First-principles data

DFT (PBE) run on ZrHfC2(11-20) [R-3m], t_film = 5.0 Å finished: work function = 3.58 eV
r²SCAN+D3(BJ) run on SnSSe [I41md], H_i^{×}, 24-site supercell finished: theoretical widest gap near the Fermi level = 0.734 eV, theoretical gap between filled and empty levels = 0.000 eV; vs expt.: SnSSe (alloy, P-3m1): band gap 1.59 eV (nanostructure, diffuse reflectance)
DFT (PBEsol) run on GaAl3 [P21/m], (100) surface, 6.6 Å film (remark: doubtful: it includes the strain energy of another functional's geometry) finished: surface energy = 0.85 J/m2
DFT (PBE) run on L10 AgAu(1 1 0) [P4/mmm], t_film = 6.2 Å finished: mean distance to the nearest neighbour = 2.890 Å, distance between the film's outermost nuclei = 4.163 Å, shortest distance between two atoms = 2.863 Å
DFT (PBEsol) run on In2RuLi [Fm-3m] finished: volume = 16.6 Å³/atom; vs expt.: volume 16.69 Å³/atom (diffraction)
HSE06 hybrid DFT run on CdSiP2, thin film exposing the (11-20) face, about 8 Å thick, orientation given in the ordered crystal's axes, with antimony in place of the outermost phosphorus finished: theoretical band gap = 0.96 eV
DFT (PBEsol) run on AlGaAsSb(11-20) [R3m], t_film = 6.3 Å finished: electron affinity = 4.81 eV
DFT (PBE) run on LiCrRu2 [Fm-3m], (110) surface, 4.1 Å film (remark: doubtful) finished: theoretical band gap = 0.00 eV
DFT (PBE) run on VWN2 [Imm2], (100) surface, 8.5 Å film finished: work function = 4.46 eV
DFT (PBEsol) run on rock-salt AlAs [Fm-3m], (001) surface, 13.1 Å film finished: work function = 4.76 eV
DFT (PBEsol) run on Zr4ZnGeC2 [P-6m2] finished: density of states within about 0.4 eV of the Fermi level = 0.502 states/eV per atom
MACE-MPA-0 (machine-learned potential) run on La2HfZrO7 [Imma] finished: formation energy = -3.71 eV/atom
r2SCAN meta-GGA run on BeO [P42/mnm], (110) surface, 8.2 Å film (remark: doubtful: the cell's symmetry or starting geometry may have kept it from a lower structure) finished: theoretical smallest direct gap = 3.028 eV; vs expt.: bulk BeO (P63mc): band gap 10.6 eV
DFT (PBEsol) run on IrCoAl2 [Fm-3m], (110) surface, 4.1 Å film finished: density of states within about 0.2 eV of the Fermi level = 1.181 states/eV per atom
DFT (PBE) run on CoRh(10-10) [R-3m], t_film = 6.1 Å finished: mean distance to the nearest neighbour = 2.505 Å, distance between the film's outermost nuclei = 5.197 Å, shortest distance between two atoms = 2.412 Å
DFT (PBEsol) run on Pb2Mo(0001) [P6222], t_film = 12.6 Å finished: surface energy = 0.76 J/m2
DFT (PBEsol) run on Ag3NbO4 [C2/c] finished: density = 6.710 g/cm³, mean distance to the nearest neighbour = 1.971 Å, lattice constant a = 9.827 Å, lattice constant b = 5.088 Å, lattice constant c = 10.53 Å, β of the conventional cell = 115.4 °
DFT (PBE) run on NiPt2Te3(1 0 0) [C2/m], t_film = 8.3 Å finished: theoretical band gap = 0.00 eV
HSE06@PBE run on Ga3YN4 [Pm] finished: theoretical band gap = 2.30 eV
DFT-LDA run on fluorite-type LuH2 finished: density of states within about 0.2 eV of the Fermi level = 0.196 states/eV per atom, mean Fermi velocity = 7.047 10⁵ m/s
DFT (PBE) run on ScSb, thin film exposing the (001) face, thickness of about 12 Å, with substitution of the outermost Sc by Al finished: density of states within about 0.2 eV of the Fermi level = 0.426 states/eV per atom
DFT (PBEsol) run on HgMg4Te5 [I-4], (100) surface, 10.2 Å film finished: electron affinity = 4.03 eV
DFT (PBE) run on WSiC2 [P63mc], neutral Si-on-C antisite (3-fold site), 32-atom cell finished: mean outward shift of the defect site's first shell of neighbours = 0.217 Å, largest shift of a host atom = 0.454 Å
DFT (PBE) run on Al5Ni3CoRu [Amm2] finished: net magnetic moment = 0.09 μB/atom